Computed values

formula; space group; system; functional; remark; calculated minimum vertical gap between the valence and conduction bands [eV]; experimental value
orthorhombic Ba2YGaTe5; Cmc21; on the r2SCAN+rVV10 structure; r2SCAN with spin-orbit coupling; -; 0.49; band gap = 1.08 eV (powder, diffuse reflectance)
triclinic LiSrAl3N4; P-1; on the r2SCAN structure; DD-r2SCANH with spin-orbit coupling; -; 5.21; -
cubic CeRu4P12; Im-3; -; r2SCANh; -; 0.59; band gap = 0.09 eV (filled skutterudite, resistivity)
cubic BP; -; on the r2SCAN structure; DD-r2SCANH; -; 4.27; BP (F-43m): smallest direct gap = 4.25 eV (film, photo- and electroreflectance)
ZB GaAs; -; -; HSEsol; -; 1.42; band gap = 1.42 eV (300 K, bulk)
lillianite (Pb3Bi2S6); -; -; r2SCAN0; it relaxed far from the starting structure; 2.00; -
tetragonal TlSe; I4/mcm; on the r2SCAN+rVV10 structure; TASK; -; 1.31; smallest direct gap = 0.99 eV (in the basal plane, polarised optical measurement)
orthorhombic Cs2HgSe2; Pbam; on the r2SCAN+rVV10 structure; QSGW; -; 4.44; optical gap = 3.0 eV (at an unstated temperature, by diffuse reflectance, on a powder)
monoclinic CdP4; P21/c; -; SCAN; -; 0.83; band gap = 0.91 eV
orthorhombic Ba2YInSe5; Cmc21; on the r2SCAN+rVV10 structure; PBE0; -; 2.69; band gap = 2.31 eV (powder, diffuse reflectance)
cadmoindite (CdIn2S4); -; -; rVV10; -; 0.91; smallest direct gap = 2.62 eV (spinel, 300 K, allowed transition, optical)
orthorhombic CsNbB2O6; Pmn21; -; SCAN; -; 3.99; -